Simulation summary

At the r2SCAN level, PtSiSb2 [P21/c] shows an atomic volume of 23 Å^3/atom. According to r2SCAN, V2CuSn [C2/m] has an atomic volume of 15 Å^3/atom. At the r2SCAN level, Cu2MoO6 [C2/c] shows an atomic volume of 14 Å^3/atom. At the r2SCAN level, Ti2GeWN6 [P21/c] shows an atomic volume of 12 Å^3/atom. According to r2SCAN+rVV10, Li11MgFe12Se12S12 [C2] has an atomic volume of 21 Å^3/atom. According to r2SCAN+U, Y3TiO6 [P-1] has an atomic volume of 14 Å^3/atom. According to r2SCAN, ZnInHfN3 [Cc] has an atomic volume of 14 Å^3/atom. According to r2SCAN+U, GaVO3 [R-3] has an atomic volume of 10 Å^3/atom. According to r2SCAN+rVV10, UReO6 [R32] has an atomic volume of 14 Å^3/atom. According to r2SCAN+rVV10, Hf3P2S3 [P21/m] has an atomic volume of 21 Å^3/atom. At the r2SCAN+rVV10 level, Cu3Nb2N3S [Cmcm] shows an atomic volume of 12 Å^3/atom. According to r2SCAN+rVV10, ordered Hg0.4Zn0.6O [Pc] has an atomic volume of 13 Å^3/atom. According to r2SCAN+rVV10, Sn3S5 [P63/mmc] has an atomic volume of 24 Å^3/atom. At the r2SCAN level, YZn2MoO6 [Pc] shows an atomic volume of 12 Å^3/atom. At the r2SCAN+U level, HfWO4 [P-1] shows an atomic volume of 14 Å^3/atom. At the r2SCAN+rVV10 level, Bi2Mg10Te7 [Cmc21] shows an atomic volume of 33 Å^3/atom. According to r2SCAN+rVV10, vanadia (V2O5) [C2/m] has an atomic volume of 11 Å^3/atom. In experiments on V2O5 (Pmmn), the volume is 12.65 Å³/atom (diffraction). At the r2SCAN level, NiMo2N3 [P63/mmc] shows an atomic volume of 10 Å^3/atom. According to r2SCAN+U+rVV10, TiSnO2 [P21] has an atomic volume of 17 Å^3/atom. At the r2SCAN level, MnN2 [Pa-3] shows an atomic volume of 9 Å^3/atom. According to r2SCAN, Ga4Si [I-4] has an atomic volume of 19 Å^3/atom. According to r2SCAN+rVV10, SbSiSe4 [C2/m] has an atomic volume of 30 Å^3/atom. At the r2SCAN+rVV10 level, Ba3Zr2S7 [P42/mnm] shows an atomic volume of 27 Å^3/atom. Experiment gives it a volume of 26.32 Å³/atom (153 K, diffraction). According to r2SCAN+rVV10, BeSn2N2 [P21] has an atomic volume of 14 Å^3/atom.